Computed values

Q: What does mBEEF give for Sr2GeAs2 [P2_1/c] (remark: doubtful: it includes the strain energy of another functional's geometry)?
A: The formation energy is -1.0 eV/atom.

Task: estimate the MACE-MPA-0 (machine-learned potential) result for MnFe2C [P2_1/c].
Answer: formation energy 0.0 eV/atom

Task: estimate the SevenNet-l3i5+D3(BJ) (machine-learned potential) result for an ultrathin sheet of ordered In0.5Ga0.5Se [Imm2] (1 layer thick).
Answer: formation energy -0.4 eV/atom

Q: What does mBEEF give for a sheet of SnMoSe4 [Cm] (1 layer) (remark: doubtful: it includes the strain energy of another functional's geometry)?
A: The formation energy is -0.2 eV/atom.

Task: estimate the DFT (PBEsol) result for Ti4AgAu5 [Cmmm].
Answer: formation energy -0.4 eV/atom

Task: estimate the DFT (PBEsol) result for HfPdCuIn [F-43m].
Answer: formation energy -0.5 eV/atom

Q: What does DFT (PBEsol) give for SrO2 (strontium peroxide) [Immm]?
A: The formation energy is -2.0 eV/atom.
Experiment gives SrO2 (I4/mmm) a formation enthalpy of -633.6 kJ/mol, or -2.189 eV/atom (298 K, Kubaschewski thermochemical tables).

Task: estimate the optPBE-vdW result for Zr12In2BiSb [Fm-3] (remark: doubtful: it includes the strain energy of another functional's geometry).
Answer: formation energy -0.3 eV/atom

Task: estimate the r2SCAN meta-GGA result for ordered LaSb2O4Br0.5Cl0.5 [I4/mmm].
Answer: formation energy -2.2 eV/atom

Q: What does r2SCAN+SOC give for ordered Cd0.25Hg0.75Se0.5Te0.5 [R3m] (remark: doubtful: it includes the strain energy of another functional's geometry)?
A: The formation energy is -0.3 eV/atom.

Q: What does rVV10 give for TaNiTe2 [Pmna]?
A: The formation energy is -0.3 eV/atom.

Q: What does BEEF-vdW give for Ti2MoGa2 [P4/mbm] (remark: doubtful: it includes the strain energy of another functional's geometry)?
A: The formation energy is -0.3 eV/atom.